Calculated properties

## GdRh3B2 (P6/mmm)
a learned potential, at 300 K with vibrations, on a structure that the potential relaxed and DFT didn't results
MLIP atomic volume at 300 K with phonon contributions: 13.14 A^3/atom
measured: volume 13.11 Å³/atom (diffraction)

## LaNiGe (Pnma)
a learned potential, at 300 K with vibrations, on a structure that the potential relaxed and DFT didn't results
MLIP atomic volume at 300 K with phonon contributions: 20.04 A^3/atom

## Li4TiO4 (Cmcm)
a learned potential, at 300 K with vibrations, on a structure that the potential relaxed and DFT didn't results
MLIP atomic volume at 300 K with phonon contributions: 10.05 A^3/atom

## Cr8Al3B6 (Cmmm)
a learned potential, at 300 K with vibrations, on a structure that the potential relaxed and DFT didn't results
MLIP atomic volume at 300 K with phonon contributions: 10.06 A^3/atom

## LaCo5P3 (Cmcm)
a learned potential, at 300 K with vibrations, on a structure that the potential relaxed and DFT didn't results
MLIP atomic volume at 300 K with phonon contributions: 13.19 A^3/atom

## LaTc2BeSi2 (P4/mmm)
a learned potential, at 300 K with vibrations, on a structure that the potential relaxed and DFT didn't results
MLIP atomic volume at 300 K with phonon contributions: 16.64 A^3/atom

## Zr5Ir3N (P6_3/mcm)
a learned potential, at 300 K with vibrations, on a structure that the potential relaxed and DFT didn't results
MLIP atomic volume at 300 K with phonon contributions: 17.00 A^3/atom

## PrRhTl4Pb (P4/mmm)
a learned potential, at 300 K with vibrations, on a structure that the potential relaxed and DFT didn't results
MLIP atomic volume at 300 K with phonon contributions: 24.89 A^3/atom

## Sm2ZnGe2 (P4/mbm)
a learned potential, at 300 K with vibrations, on a structure that the potential relaxed and DFT didn't results
MLIP atomic volume at 300 K with phonon contributions: 22.29 A^3/atom

## YPd2Ga (Pnma)
a learned potential, at 300 K with vibrations, on a structure that the potential relaxed and DFT didn't results
MLIP atomic volume at 300 K with phonon contributions: 18.07 A^3/atom

## LuCu2Ga (Fm-3m)
a learned potential, at 300 K with vibrations, on a structure that the potential relaxed and DFT didn't results
MLIP atomic volume at 300 K with phonon contributions: 15.88 A^3/atom

## CaEr2Hg6 (P6/mmm)
a learned potential, at 300 K with vibrations, on a structure that the potential relaxed and DFT didn't results
MLIP atomic volume at 300 K with phonon contributions: 23.39 A^3/atom